Computed values

We ran r²SCAN on substitutional Sb on the Zn site in ZnIn<sub>3</sub>AsTe<sub>4</sub> (P1) (1 in 4) and found that its ΔE<sub>sub</sub> is 2.6 eV.
We ran r²SCAN on Ta<sub>4</sub>Nb<sub>5</sub> (I4/mmm) and found that its lattice parameter along the a axis is 9.916 Å, its lattice parameter c is 3.300 Å, its density ρ is 12.16 g/cm³, its average nearest-neighbour interatomic distance is 2.850 Å and its minimum interatomic distance is 2.849 Å.
When CdZn<sub>3</sub>Se<sub>3</sub>Te (R3m) is calculated with PET-OMAD-S (machine-learned potential), the volume is 25 Å³ per atom.
We ran GGA-PBEsol on Ca substituting for Ba in BaLa2ZnO5 (I4/mcm) (1 in 4) and found that its calculated largest gap near E<sub>F</sub> is 3.132 eV and its calculated ε(lowest unoccupied) − ε(highest occupied) is 3.132 eV. Measurements on BaLa2ZnO5 (I4/mcm) find an optical gap of 4.7 eV (roughly, from a Tauc plot for an indirect gap, at an unstated temperature, by diffuse reflectance, on a powder).
When a neutral P self-interstitial in Ti<sub>4</sub>P<sub>3</sub> (I-43d) (28-atom cell) is calculated with r²SCAN, the near-Fermi-level density of states (DOS, window half-width ≈ 0.4 eV) is 0.625 states/eV per atom.
We ran HSE03 on a neutral N monovacancy in Zr<sub>3</sub>PtN (Cmcm) (30-atom cell) and found that its near-Fermi-level density of states (DOS, window half-width ≈ 0.4 eV) is 0.486 states/eV per atom.
We ran r²SCAN on substitutional Se on the C site (site 1 of 2) in tungsten semicarbide (P-31m) (1 in 9) and found that its ΔE<sub>sub</sub> is 5.0 eV.
We ran HISS on the (100) surface of Rh3In (I4/mmm) (5.9 Å film) and found that its calculated E<sub>g</sub> is 0.0 eV.
We ran DSH on a neutral Cs vacancy in CsH2N (P1) (52-atom cell) (remark: doubtful: the result may have an error that comes from the set-up or the analysis) and found that its largest on-site spin moment is 0.316 μ_B.
When Ti<sub>2</sub>Rh (I4/mmm) is calculated with r²SCAN+rVV10, the near-Fermi-level density of states (DOS, window half-width ≈ 0.4 eV) is 0.547 states/eV per atom.
We ran r²SCAN+rVV10 on substitutional Cd on the Pd site in B20 PdAl (1 in 32) and found that its near-Fermi-level density of states (DOS, window half-width ≈ 0.4 eV) is 0.188 states/eV per atom.
When Hg2SSe (I-42d) is calculated with GGA-PBEsol, the heat of formation is -0.2 eV/atom.
We ran GGA-PBEsol on TiMnFeAl(1 1 0) surface (F-43m) (8.2 Å film) (remark: doubtful) and found that its WF is 4.6 eV.
We ran r²SCAN-L on Ta<sub>2</sub>NbRu(1 1 0) surface (Fm-3m) (13.5 Å film) and found that its WF is 4.4 eV.
We ran GGA-PBEsol on ZrTaNi<sub>2</sub>Ge<sub>4</sub> (P4mm) and found that its near-Fermi-level density of states (DOS, window half-width ≈ 0.4 eV) is 0.614 states/eV per atom.
We ran r²SCAN on a neutral Cu monovacancy (site 2 of 2) in copper germanium selenide (P31m) (36-atom cell) and found that its near-Fermi-level density of states (DOS, window half-width ≈ 0.4 eV) is 0.407 states/eV per atom.
When IrCo<sub>7</sub>Ni<sub>2</sub>(1 0 0) surface (C2/m) (12.5 Å film) is calculated with r²SCAN, the WF is 4.4 eV.
We ran HSEsol on Ca<sub>3</sub>HfZr<sub>2</sub>N<sub>6</sub>(1 0 0) surface (C2/m) (21.1 Å film) (remark: doubtful: it includes the strain energy of another functional's geometry) and found that its surface energy is 1.1 J m-2.
When CsFeGaF<sub>6</sub> (P312) is calculated with HISS, the net spin moment is 0.4 μ_B/atom.
We ran HSE on the (001) surface of LaO3 (Cmcm) (10.4 Å film) (remark: doubtful: the cell's symmetry or starting geometry may have kept it from a lower structure) and found that its near-Fermi-level density of states (DOS, window half-width ≈ 0.2 eV) is 0.403 states/eV per atom.
We ran r²SCAN+rVV10 on substitutional Mn on the Ga site in beta-gallium monosulfide (P6<sub>3</sub>/mmc) (1 in 16) and found that its lattice parameter along the a axis is 3.607 Å, its lattice parameter c is 15.32 Å, its average bond length at the dopant site (4 nearest neighbors) is 2.369 Å and its relative change in mean atomic volume is 0.225 %.
We ran HSE on CoNi<sub>5</sub> (P-6m2) and found that its calculated E<sub>g</sub> is 0.0 eV.
When RuPdAs (F-43m) is calculated with HSE03, the near-Fermi-level density of states (DOS, window half-width ≈ 0.4 eV) is 0.392 states/eV per atom.
We ran rVV10 on Mo<sub>2</sub>S<sub>2</sub>SeTe (C2/m) and found that its wavenumber of the lowest-lying optical phonon at the Brillouin zone centre (negative if imaginary) is 21.53 1/cm.
When zinc-blende CdTe (F-43m) is calculated with HSE06@PBE, the calculated E<sub>g</sub> is 1.4 eV. In the lab, it shows a band gap of 1.56 eV (bulk).
We ran GGA-PBEsol on a neutral Cl vacancy (2-fold site) in KMnCl3 (I4/mcm) (30-atom cell, from the pure elements) and found that its formation energy is 3.8 eV.
We ran HSEsol+SOC on a 2D form of CaThBr<sub>6</sub> (Pmma) (2 layers) (remark: doubtful: the cell may not be fully relaxed) and found that its calculated E<sub>g</sub> is 3.1 eV.
We ran r²SCAN on RuSn<sub>4</sub>(1 1 0) surface (Ccce) (8.2 Å film) (remark: doubtful: the cells may differ in a second way, such as a distortion that only some of them made, so their differences needn't come from the stated change) and found that its WF is 4.5 eV.
When Fe<sub>5</sub>PtPdNi<sub>3</sub>(0 1 0) surface (Amm2) (7.2 Å film) is calculated with r²SCAN, the WF is 4.6 eV.
We ran PET-OMat-S (machine-learned potential) on Ba<sub>4</sub>CuAu<sub>2</sub> (C2/m) and found that its volume is 41 Å³ per atom.
When substitutional Fe on the Zr site (12-fold site) in Zr<sub>5</sub>Te<sub>4</sub> (I4/m) (1 in 15) is calculated with r²SCAN+rVV10, the near-Fermi-level density of states (DOS, window half-width ≈ 0.4 eV) is 0.550 states/eV per atom, the spin polarization around the Fermi energy is -2.03 %, the M<sub>tot</sub> per cell is 2.059 μ_B and the largest on-site spin moment is 2.800 μ_B.
When Gd<sub>3</sub>Ni<sub>3</sub>AlGa<sub>2</sub> (Amm2) is calculated with SevenNet-0 (machine-learned potential), the volume is 18 Å³ per atom.